First-principles data

| formula | space group | observed | method | remark | volume [Å³/atom] |
|---|---|---|---|---|---|
| MnSbO₄ | P2/c, monoclinic | - | HISS | - | 10.7 |
| MoP | I41md | MoP (P-6m2): volume 14.35 Å³/atom (diffraction) | r2SCAN meta-GGA | - | 14.4 |
| LaNiRuGe2 | I-4m2 | - | r2SCAN meta-GGA | - | 18.1 |
| CsRb₂K₂LiBi₂ | R3̄m, rhombohedral | - | MACE-MPA-0 (machine-learned potential) | - | 43.0 |
| Sr₆NiPt | P312, trigonal | - | vdW-DF3-opt1 | - | 39.3 |
| BaAg₂Sb₂ | P4/nmm, tetragonal | - | DFT (PBEsol) | - | 26.1 |
| BeMg₃S₄ | I4̄2m, tetragonal | - | SOGGA11 | - | 20.7 |
| Ge₃Se₄ | C2/m, monoclinic | - | r2SCAN meta-GGA | - | 23.0 |
| Hf₃ZrFe₄Cu₂ | P1, triclinic | - | DFT (PBEsol) | - | 14.8 |
| KCNSe | Pbcm, orthorhombic | - | r2SCAN meta-GGA | - | 22.6 |
| Ni₂AgCuIn₂ | P3m1, trigonal | - | DFT-LDA | - | 14.5 |
| W₂S₃Te | R3m, rhombohedral | - | r2SCAN+D3(BJ) | - | 19.6 |
| RuSeTe | P2₁/c, monoclinic | - | r2SCAN meta-GGA | - | 20.7 |
| Cs₂KHSe₂O₈ | C2/m, monoclinic | - | r2SCAN meta-GGA | - | 18.3 |
| Pb₂BaBN₃ | P4/mmm, tetragonal | - | PET-MAD-S 1.6 (machine-learned potential) | - | 18.9 |
| BeNa2SiSe4 | I-4 | - | HSE06 hybrid DFT | - | 23.6 |
| SiGe | P4122 | - | PET-OMAD-S (machine-learned potential) | - | 21.2 |
| Ni₂Ag₂In₅Bi | P3m1, trigonal | - | SevenNet-0 (machine-learned potential) | - | 21.8 |
| copper molybdate-III | P1̄, triclinic | volume 11.13 Å³/atom (diffraction) | HSE06 hybrid DFT | not the ground state | 11.5 |
| KNaHg₂Br₆ | R3̄, rhombohedral | - | PET-MAD-S 1.6 (machine-learned potential) | - | 35.9 |
| YAgTe₂ | P3̄m1, trigonal | - | MACE-MPA-0 (machine-learned potential) | - | 29.0 |
| HfZrTi₂Ge₂ | Fmm2, orthorhombic | - | DFT (PBEsol) | - | 17.4 |
| LiTaCoGa | F4̄3m, cubic | - | r2SCAN meta-GGA | - | 12.6 |
| Ba₄PdAu | C2/c, monoclinic | - | r2SCAN+rVV10 | - | 46.0 |